## elpasolite CrKRb2F6
revPBE results
mean atomic volume: 18.9 Å³ per atom
expt.: volume 17.14 Å³/atom (diffraction)